Simulation summary

crystal, symmetry, system, method, remark, calculated energy gap [eV], observed
tetragonal BaSrTi2O6, "P4/mmm, no. 123", (1+1) SL, LDA, -, 1.8, "Ba0.5Sr0.5TiO3 (alloy, Pm-3m): optical gap = 3.2 eV (film, spin-coated at 8000 rpm on Si, annealed at 850 C, Tauc plot from reflectance)"
rhombohedral Li2TaSbS6, "R3, no. 146", (2+2) SL, PBE0@PBE, -, 1.3, -
GaSe, -, free-standing 2D crystal, LDA, -, 2.2, -
trigonal Ti2MoWC2, "P3m1, no. 156", (2+2) SL, LDA, -, 0.0, -
BiSbSTe2, -, "free-standing 2D crystal, parallel-stacked bilayer, Te on top of Sb", r²SCAN+D3(BJ), -, 0.7, -
tetragonal Cs2CdPbBr6, "P4/mmm, no. 123", (2+2) SL, PBEsol, doubtful: the gap is so narrow that the bands may be crossed or inverted, 0.1, -
antiperovskite Li3OCl, -, -, HSE06@PBE, -, 6.5, -
tetragonal InBSb2, "P-4m2, no. 115", -, HSE06, -, 0.0, -
GeSe, -, "free-standing 2D crystal, two monolayers in the same orientation, germanium above germanium", HSE06@PBE, -, 1.7, -
tetragonal NbSF2, "P4/mmm, no. 123", -, PBEsol, -, 0.0, -
trigonal ZrSnS2SeTe, "P3m1, no. 156", (1+1) SL, LDA, -, 0.0, -
orthorhombic MnAs, "Pnma, no. 62", -, PBEsol, -, 0.0, "MnAs (P63/mmc): band gap = 0 eV (a metal, no gap)"
orthorhombic KNaLi2Te2, "Pmma, no. 51", (1+1) SL, HSE06, -, 2.8, -
tetragonal MgCdZn2O4, "P-4m2, no. 115", (1+1) SL, mBJ, -, 2.4, -
Bi2Te3, -, "free-standing 2D crystal, bilayer, one layer rotated by 180°, Te over deeper-lying Te", HSEsol, -, 0.9, -
Sb2Se2Te, -, "free-standing 2D crystal, two monolayers in the same orientation, selenium above selenium", HSE06@PBE, -, 0.6, -